Computed values

marcasite-type ruthenium diantimonide
functional: rev-vdW-DF2
remark: doubtful: it includes the strain energy of another functional's geometry
energy of formation: -0.12 eV per atom
lab value: formation enthalpy = -50.39 kJ/mol, or -0.1741 eV/atom (powder, high-temperature direct synthesis calorimetry)

AuMnSb (I-4m2, No. 119)
functional: GGA-PBE
energy of formation: 0.02 eV per atom

double perovskite Cs2CuBiCl6
functional: PET-MAD-S 1.6 (machine-learned potential)
energy of formation: -1.56 eV per atom

SnPb3Se2Te2 (Pm, No. 6)
functional: LDA
energy of formation: -0.44 eV per atom

PZT 50/50 (Fm-3m, No. 225)
functional: rSCAN
remark: doubtful: it includes the strain energy of another functional's geometry
energy of formation: -2.65 eV per atom

MoSiC2 (P-4m2, No. 115)
functional: GGA-PBE
remark: doubtful: it includes the strain energy of another functional's geometry
energy of formation: 0.39 eV per atom

NbSiC2 (P3m1, No. 156)
functional: GGA-PBEsol
energy of formation: 0.03 eV per atom

HfZr2VS8 (P3m1)
functional: rev-vdW-DF2
energy of formation: -1.49 eV per atom

Hf2Ta3O10 (C2/m)
functional: LAK
remark: doubtful: it includes the strain energy of another functional's geometry
energy of formation: -3.05 eV per atom

La2NiVO6 (P4/mmm, No. 123)
functional: GGA-PBEsol
energy of formation: -2.63 eV per atom

Hg2CrGe2 (Imm2)
functional: r²SCAN
remark: doubtful: it includes the strain energy of another functional's geometry
energy of formation: 0.32 eV per atom

ScGaAl2N4 (P-42m, No. 111)
functional: GGA-PBE
energy of formation: -1.14 eV per atom